Within LDA, NaCrSi2O6 (C2/c) is found to have a spin moment of Cr of 2.27 μB. When it is measured, the ordered moment is 2.3 μB (for Cr).